First-principles data

formula  space group  case  theory  average volume per atom [Å^3/atom]  measured
CoNiIr4Si4  P-3m1, #164  periodic 1/1 multilayer  r²SCAN+rVV10  13.2  -
Al2SeS  Cmmm, #65  periodic 1/1 multilayer  PET-OMAD-S (machine-learned potential)  18.4  -
zeta-Ta4C3  R-3m  -  r2SCAN  12.3  -
2H-NbS2  -  -  r²SCAN+D3(BJ)  19.2  -
B2 NiMn  Pm-3m, #221  -  MEAM (force field)  11.7  volume = 13.23 Å³/atom (diffraction)
NbIr3  P63/mmc  -  PBEsol  14.6  NbIr3 (Pm-3m): volume = 14.72 Å³/atom (diffraction)
orthorhombic CrB  -  -  PBEsol  8.1  volume = 8.55 Å³/atom (diffraction)
AgInS2  R-3m, #166  -  r2SCAN  20.0  volume = 19.76 Å³/atom (diffraction)
Os2MnCoSn8  P422  1 + 1 superlattice  PBEsol  19.0  -
Nb2CoIrNi8  P-4m2, #115  periodic 1/1 multilayer  r2SCAN  11.9  -
Mg3Cd3SeSTe4  Cm, #8  periodic 2/2 multilayer  PBEsol  30.4  -
HfV3  P4/nmm  -  PET-MAD-S 1.6 (machine-learned potential)  15.6  -
TaRuSi  P-6m2, #187  -  PET-OMat-S (machine-learned potential)  15.0  -
tetragonal LaC2  I4/mmm, #139  -  PBEsol  16.5  volume = 16.95 Å³/atom (diffraction)
Mg2SeS  Pmc21  1 + 1 superlattice  B1WC  24.0  -
MgIr2Sn2  Pmmn  -  MACE-MPA-0 (machine-learned potential)  19.1  -
MnFeW2P4  P-3m1, #164  periodic 1/1 multilayer  PET-OMat-S (machine-learned potential)  13.5  -
Pb2SeS  P4/mmm, #123  periodic 3/3 multilayer  r2SCAN  28.1  -
AlNbO4  Fd-3m, #227  -  r2SCAN  12.2  -
KNaCu2TeSe  P3m1, #156  periodic 1/1 multilayer  PET-OMAD-S (machine-learned potential)  23.6  -
Ti6SnPb  Pm-3, #200  periodic 1/1 multilayer  r²SCAN+rVV10  17.9  -
Cu5Sn  R32  -  SevenNet-0 (machine-learned potential)  13.6  -
cubic antiperovskite Ca3GeO  -  -  SOGGA  20.4  volume = 21.14 Å³/atom (diffraction)
TaPd3  Pmmn, #59  -  SOGGA  14.8  TaPd3 (I4/mmm): volume = 15.01 Å³/atom (diffraction)
TaCuNiPd  Pmm2, #25  periodic 2/2 multilayer  PBEsol  13.3  -
In2AsP  P4/mmm  1 + 1 superlattice  MACE-MPA-0 (machine-learned potential)  22.2  -
SrMg2SnGe  I4mm  1 + 1 superlattice  PBEsol  25.2  -
NbPd  P4/nmm, #129  -  HSE06  16.4  -
CrWNi6  P4/mmm, #123  periodic 1/1 multilayer  r2SCAN  11.2  -
RbKCu2C4  P-4m2  1 + 1 superlattice  PBEsol  23.1  -
FeCo2Zn  Fm-3m, #225  -  PBEsol  11.0  -
Ti4PdCu  Cmmm, #65  -  MACE-MPA-0 (machine-learned potential)  15.7  -